DFT results

Calculations on a 2D slab of ZrSnSe3Te (strained +3% along both in-plane axes) with r2SCAN+rVV10+SOC yield a calculated E_gap of 0.00 eV.
Calculations on ordered ScIn0.5Ga0.5O3 (R3) (applied [0001]–[11-20] shear of +4.5%) with HSEsol yield a calculated E_gap of 5.34 eV.
Measurements on Si (Cmcm) find a band gap of 1.3 eV (Si24, orthorhombic, direct, approximate value). With DFT (LDA), we obtain for open-framework elemental silicon (Si24) (Cmcm) a calculated E_gap of 0.42 eV.
Calculations on WHfS3Te (P3m1) with r2SCAN+D3(BJ) yield a calculated E_gap of 0.00 eV.
With r2SCAN+rVV10, we obtain for HfTlAlP2 (P-4m2) a calculated E_gap of 0.00 eV.
As measured, PbSb2O6 (P-31m) has an optical gap of 3.54 eV (taking the edge as indirect, at an unstated temperature, by diffuse reflectance, on a powder). Calculations on rosiaite-type lead metaantimonate (pressurized to 1.5 GPa) with HSE06@PBE yield a calculated E_gap of 3.08 eV.
Calculations on ordered In0.75Ga0.25Se0.625S0.375 (P3m1) (+1.5% [1-100] uniaxial strain) with PBE+D3(BJ) yield a calculated E_gap of 0.35 eV.
Calculations on In3Al4P5As2 (Cm) (+3.6% shear strain between [001] and [010]) with HSE06@PBE yield a calculated E_gap of 1.81 eV.
Calculations on ordered Rb1.5Li0.5O (Pn-3m) with DFT-HSE06 yield a calculated E_gap of 2.31 eV.
Calculations on InSc2BN4 (Cm) with r2SCANh yield a calculated E_gap of 1.83 eV.
Calculations on CdSnSTe (R3m) with DFT-PBE yield a calculated E_gap of 0.28 eV.
Calculations on Sn3Al (P4/mmm) (at the lattice parameters of In3Al) with DFT-PBEsol yield a calculated E_gap of 0.00 eV.